DFT results

1. VWTa4C6 [No. 156]: PET-OMAD-S (machine-learned potential) Voigt–Reuss–Hill shear modulus 159.9 GPa, Young's modulus E in the Hill approximation 409.6 GPa, stiffness matrix element C11 514.8 GPa, stiffness matrix element C12 187.0 GPa, stiffness matrix element C13 234.8 GPa, stiffness matrix element C33 456.5 GPa
2. AlCuCl4 [No. 10]: PBE+D3(BJ) volume per atom 21 A^3/atom; vs expt.: AlCuCl4 (Pna21): volume 25.06 Å³/atom (293 K, diffraction)
3. SnSrO3 [No. 74], 2.5 GPa: DFT (r2SCAN) volume per atom 13 A^3/atom; vs expt.: SnSrO3 (Pnma) at ambient pressure: volume 13.07 Å³/atom (diffraction)
4. MnRh [Pm-3m]: optB88-vdW volume per atom 14 A^3/atom; vs expt.: volume 14.20 Å³/atom (diffraction)
5. Ni2Co [No. 225]: DFT (PBEsol) E_f 0.6 eV/atom
6. ScYAlN3 [P3m1]: DFT (PBEsol) (remark: doubtful: the gap is so narrow that the bands may be inverted) me* 0.27 m_e
7. Pb3ZrPtO7 [I4mm]: DFT (PBEsol) (remark: doubtful) near-Fermi-level density of states (DOS, window half-width ≈ 0.4 eV) 0.142 states/eV per atom
8. HfZrN2F2 [P-4m2], +3% uniaxial strain along [110], other dimensions held: PET-MAD-S 1.6 (machine-learned potential) total energy per atom referenced to zero strain 13.95 meV per atom, applied uniaxial stress (σ > 0 for tension) 12.81 GPa
9. TaHf5N6 [No. 38], (001) biaxial strain, ε = -0.8%: SevenNet-0 (machine-learned potential) volume per atom 11 A^3/atom
10. Ru3Pt2CoFe2 [No. 25]: DFT (PBEsol) volume per atom 13 A^3/atom
11. ZrTiGe [No. 63]: DFT (PBE) near-Fermi-level density of states (DOS, window half-width ≈ 0.4 eV) 1.187 states/eV per atom, Voigt–Reuss–Hill shear modulus 62.03 GPa, Young's modulus E in the Hill approximation 159.2 GPa, frequency of the highest optical mode at Γ in the computed cell 284.4 cm⁻¹, Poisson's ratio (Voigt–Reuss–Hill average) 0.283, polycrystalline longitudinal sound velocity 5.696 km s⁻¹
12. orthorhombic ScGdO3, (001) biaxial strain, ε∥ = +3%, ε⊥ = 0: DFT (PBE) nearest-neighbor distance averaged over all atoms 2.175 angstrom, shortest bond length from Gd to its first coordination sphere 2.292 angstrom, largest Gd–ligand distance in the first coordination shell 3.009 angstrom